{"compound": "ZnTe", "system": "(110) film, about 9 Å thick", "method": "revPBE+D3(BJ)", "CBM depth below vacuum [eV]": 3.33}
{"compound": "Mo2C", "space_group": "Pbcn", "system": "(010) surface, 6.1 Å film", "method": "BLYP", "remark": "doubtful: it includes the strain energy of another functional's geometry", "surface formation energy [J m⁻²]": 2.43}
{"compound": "InGaSTe", "space_group": "Pmn2_1", "system": "(100)-oriented surface, 8.2 Å film", "method": "rSCAN", "theoretical direct gap E_g,dir [eV]": 0.897}
{"compound": "dhcp aluminum", "space_group": "P6_3/mmc", "system": "neutral vacancy (V_Al) (site 2 of 2), 36-atom cell", "method": "AM05", "electronic density of states near the Fermi level (within about 0.4 eV) [states/eV per atom]": 0.413}
{"compound": "alpha-molybdenum digermanide", "method": "PBE", "lattice parameter a [angstrom]": 6.397, "cell length b [angstrom]": 3.475, "c [angstrom]": 8.635, "calculated density [g/cm^3]": 8.346, "mean nearest-neighbour (NN) spacing [angstrom]": 2.606, "separation of the closest pair of atoms [angstrom]": 2.562, "lab value": "a = 6.343, b = 3.451, c = 8.582 Å (diffraction, on the paper's own axes); MoGe2 (β, MoSi2 type, I4/mmm): density 8.91 g/cm³ (calculated from X-ray cell)"}
{"compound": "Pb2SeSO6", "system": "2D form", "method": "PBE", "remark": "doubtful: the cell and its end members may not have kept one structure", "alloy formation energy referenced to the corresponding PbSeO3 and PbSO3 sheets [meV/atom]": 1.755}
{"compound": "2H-SiC", "space_group": "P63mc", "system": "under +1.5% of biaxial strain in the (0001) plane", "method": "PBE", "lattice parameter a [angstrom]": 3.136, "c [angstrom]": 5.070, "lab value": "unstrained SiC (α, wurtzite, P63mc): a = 3.081, c = 5.039 Å"}
{"compound": "rhombohedral Bi2Se3", "space_group": "R-3m", "system": "sheet, 1 layer", "method": "HSE06@PBE", "ionization potential (IP) [eV]": 6.28}
{"compound": "InGa3As2P2", "space_group": "Pm", "system": "neutral antisite gallium on the indium sublattice (Ga_In) (next to 4 As), 32-atom cell", "method": "PBEsol", "mean outward relaxation of the nearest neighbours around the defect [angstrom]": -0.136, "maximum change in position of a host atom [angstrom]": 0.156}
{"compound": "CdZnCl2Br2", "space_group": "Cm", "method": "PBE+D3(BJ)", "directionally averaged hole effective mass (harmonic mean) [m_e]": 1.133}
{"compound": "Ti4Co7Ge6", "space_group": "Im-3m", "system": "copper substituting for cobalt (Cu_Co) (6-fold site), 1 in 14", "method": "PBEsol", "lattice parameter a [angstrom]": 7.601, "mean dopant–neighbour distance over the 6 closest atoms [angstrom]": 2.422, "volumetric strain based on volume per atom [%]": 1.246}
{"compound": "GeSb2SeTe3", "system": "neutral Te vacancy (next to 3 Ge) in a sheet, 28-atom cell, from the pure elements", "method": "LDA", "remark": "doubtful", "energy of formation [eV]": 1.68}
{"compound": "AlCu", "space_group": "P-6m2", "system": "(11-20)-oriented surface, 9.8 Å film", "method": "rSCAN", "remark": "doubtful: it includes the strain energy of another functional's geometry", "surface formation energy [J m⁻²]": 1.15}
{"compound": "BiVN2F2", "space_group": "Cmmm", "method": "LDA", "electronic density of states near the Fermi level (within about 0.2 eV) [states/eV per atom]": 0.578, "spin polarization near the Fermi level [%]": 43.89, "highest spin magnetic moment among all atomic sites [Bohr magnetons]": 0.979}
{"compound": "alpha-quartz silica", "space_group": "P3_121", "system": "(10-10)-oriented surface, 10.0 Å film", "method": "PW91", "ionization potential (IP) [eV]": 8.02, "lab value": "SiO2 (amorphous): ionisation energy 9.4 eV"}
{"compound": "α-Si3N4", "space_group": "P31c", "system": "Ge substituting for N (site 2 of 4), 1 in 16", "method": "PBE+D3(BJ)", "theoretical E_gap (HOMO-LUMO) [eV]": 0.000}
{"compound": "WN2", "space_group": "P63/mmc", "system": "(11-20) surface, 7.3 Å film", "method": "PET-OMat-S (machine-learned potential)", "surface formation energy [J m⁻²]": 3.19}
{"compound": "NbW6", "space_group": "Fmmm", "method": "r²SCAN", "electronic density of states near the Fermi level (within about 0.4 eV) [states/eV per atom]": 0.391}
{"compound": "MgMnS2", "space_group": "Cm", "system": "(010)-oriented surface, 5.5 Å film", "method": "HSE06", "remark": "not the ground state", "magnetic moment per atom [μ_B/atom]": 1.25}
{"compound": "GeSi3O8", "space_group": "Cmmm", "system": "N substituting for O (site 3 of 3), 6.25% N", "method": "HSE06@PBE", "theoretical E_gap (HOMO-LUMO) [eV]": 2.951, "M_tot per cell [Bohr magnetons]": 1, "highest spin magnetic moment among all atomic sites [Bohr magnetons]": 0.297}
{"compound": "bcc iron", "method": "PBEsol", "magnetic moment per atom [μ_B/atom]": 2.21, "lab value": "saturation moment per atom 2.22 μB (ground state)"}
{"compound": "boron phosphide", "space_group": "P6_3/mmc", "system": "2D form, 2 layers", "method": "PBE", "ionization potential (IP) [eV]": 5.11}
{"compound": "YAlN2", "space_group": "R-3m", "system": "(11-20)-oriented surface, 9.6 Å film", "method": "revTPSS", "ionization potential (IP) [eV]": 3.21}
{"compound": "WMoTe4", "space_group": "Pmmn", "system": "sheet, 1 layer", "method": "rVV10", "mean nearest-neighbour (NN) spacing [angstrom]": 2.764, "out-of-plane distance between the outermost atoms [angstrom]": 3.658, "lattice parameter a [angstrom]": 3.592, "cell length b [angstrom]": 6.224}
{"compound": "In2Al2As3Sb", "space_group": "Pm", "method": "PET-MAD-S 1.6 (machine-learned potential)", "shear sound speed (polycrystalline) [km s⁻¹]": 2.449, "elastic Debye temperature θ_D [K]": 271.0}
{"compound": "MoVS2Te2", "space_group": "P-6m2", "method": "AM05", "electronic density of states near the Fermi level (within about 0.4 eV) [states/eV per atom]": 0.486, "spin polarization near the Fermi level [%]": -18.89, "highest spin magnetic moment among all atomic sites [Bohr magnetons]": 0.691}
{"compound": "HfMoC", "space_group": "P3m1", "method": "PBE", "lowest Γ-point phonon frequency excluding acoustic modes (imaginary reported as negative) [cm-1]": 123.7}
{"compound": "GaAlO3", "space_group": "R3c", "system": "germanium substituting for gallium (Ge_Ga), 1 in 8", "method": "PBE+D3", "M_tot per cell [Bohr magnetons]": 0.926, "highest spin magnetic moment among all atomic sites [Bohr magnetons]": 0.234}
{"compound": "Ni3Cu", "space_group": "I4/mmm", "system": "(100)-oriented surface, 5.3 Å film", "method": "PBE", "electron work function [eV]": 4.86}
{"compound": "inverse spinel magnesium gallate", "space_group": "Imma", "system": "neutral oxygen monovacancy (V_O) (next to 3 Ga and 1 Mg), 28-atom cell, from the pure elements", "method": "optB86b-vdW", "remark": "doubtful: it includes the strain energy of another functional's geometry", "energy of formation [eV]": 5.20}
{"compound": "Ga2CO", "space_group": "R3m", "system": "(11-20)-oriented surface, 8.2 Å film", "method": "PBE", "ionization potential (IP) [eV]": 5.00}
{"compound": "MnP-type nickel monosilicide", "system": "(001)-oriented surface, 14.0 Å film", "method": "WC", "electronic density of states near the Fermi level (within about 0.2 eV) [states/eV per atom]": 0.405}